compound & symmetry & system & theory & volume [Å³/atom] & expt. \\
\hline
Au3Tm3Sb4 & I-43d & - & r²SCAN & 23.6 & - \\
Cd5TeS4 & P3m1 & - & r²SCAN+rVV10 & 26.8 & - \\
AlNbTa2B8 & P6/mmm & - & r²SCAN & 9.0 & - \\
thallium bismuth diselenide & R-3m & - & r²SCANh & 30.2 & - \\
rhombohedral molybdenum(IV) selenide & - & - & r²SCAN & 21.8 & - \\
Fe2ThSi2 & I4/mmm & - & r²SCAN & 16.4 & - \\
Ni4LaSi & Cmmm & - & r²SCAN & 14.1 & - \\
Ba5Zn6 & Cmmm & - & revTPSS & 32.2 & - \\
Co9S8 & Fm-3m & - & r²SCAN & 13.5 & volume = 14.39 Å³/atom (diffraction) \\
Fe7Ga(PO4)8 & P1 & - & r²SCAN+U & 15.7 & - \\
Cd4TeS3 & R3m & - & r²SCAN & 27.6 & - \\
Ir2MnTa & Fm-3m & - & r²SCAN & 15.3 & - \\
thortveitite-type magnesium diarsenate & - & - & r²SCAN+rVV10 & 11.7 & volume = 11.77 Å³/atom (diffraction) \\
Fe3Te4O12 & P21/c & - & r²SCAN+U & 13.5 & - \\
GaTa3N & Cmcm & - & r²SCAN & 14.3 & - \\
AlYN2 & Pmc21 & - & r²SCAN & 13.8 & - \\
InAg5Y12 & Immm & - & r²SCAN & 27.9 & - \\
OsGd2 & P21/m & - & r²SCAN+rVV10 & 23.9 & - \\
rock-salt lanthanum monosulphide & Fm-3m & - & GGA-PBEsol & 24.4 & volume = 25.08 Å³/atom (diffraction) \\
Y6GaS4 & Cmcm & - & r²SCAN+rVV10 & 22.7 & - \\
MnRu6Si5 & P-3m1 & - & r²SCAN & 12.5 & - \\
SnCa3 & Pm-3m & - & r²SCAN & 31.2 & - \\
Tm3RuZn2 & P4/mmm & - & r²SCAN & 20.4 & - \\
BiAg3Se4 & I-42m & - & r²SCAN+rVV10 & 27.8 & - \\
Ru16PbBa7O48 & P-31m & - & r²SCAN & 14.8 & - \\
Cu4CsSe3 & P4/mmm & - & r²SCAN & 21.1 & - \\
Ti2ZrN3 & Immm & - & r²SCAN & 10.4 & - \\
Mo2WO6 & P42/mnm & - & r²SCAN+U & 11.9 & - \\
MoTi3C3 & Cmcm & - & GGA-PBEsol & 11.0 & - \\
Pb2Ni2LaLi & P-3m1 & spin-paired calculation & r²SCAN & 20.8 & - \\
FeHg3Ag8Ge4O16 & Imm2 & - & r²SCAN & 14.8 & - \\
PdMg5 & P-62m & - & r²SCAN & 19.4 & - \\